How well do first-principles methods describe Sr2ZnMoO6 (I4/m)?

Band gap
- calculated, r²SCAN: 2.51 eV
- calculated, GGA-PBE: 2.27 eV
- calculated, GW (G0W0 from r²SCAN): 3.98 eV
- calculated, WC: 2.33 eV
- calculated, r²SCANh: 3.40 eV
- calculated, LDA: 2.15 eV
- calculated, HSE12: 4.23 eV
- calculated, GGA-PBEsol: 2.19 eV
- calculated, HSE06@PBE: 4.16 eV
- calculated, LDA (VWN): 2.20 eV
- calculated, evGW0: 4.29 eV
- calculated, G0W0 with spin-orbit coupling: 3.97 eV
- calculated, an optimally tuned hybrid with spin-orbit coupling: 3.96 eV
- calculated, HSE: 3.65 eV
- lab: 2.7 eV (powder, diffuse reflectance)

Volume
- calculated, r²SCANh: 12.32 Å³/atom
- calculated, PET-OMAD-S (machine-learned potential): 12.27 Å³/atom
- calculated, HSE: 12.38 Å³/atom
- calculated, MACE-MPA-0 (machine-learned potential): 12.95 Å³/atom
- calculated, r²SCAN+rVV10: 12.28 Å³/atom
- calculated, SevenNet-0 (machine-learned potential): 12.94 Å³/atom
- calculated, GGA-PBE: 12.77 Å³/atom
- calculated, r²SCAN+D3(BJ): 12.28 Å³/atom
- calculated, r²SCAN: 12.41 Å³/atom
- calculated, GGA-PBEsol: 12.31 Å³/atom
- lab: 12.46 Å³/atom (diffraction)

Lattice constant c
- calculated, r²SCAN: 8.019 Å
- calculated, GGA-PBEsol: 8.012 Å
- calculated, HSE: 8.003 Å
- lab: 7.986 Å (diffraction)

Lattice constant a
- calculated, HSE: 5.563 Å
- calculated, GGA-PBEsol: 5.543 Å
- calculated, r²SCAN: 5.562 Å
- lab: 5.587 Å (diffraction)